cubic SrTiO3 in Pm-3m / SevenNet-l3i5+D3(BJ) (machine-learned potential) / volume: 12.0 Å³/atom; vs measured: volume = 11.85 Å³/atom (diffraction)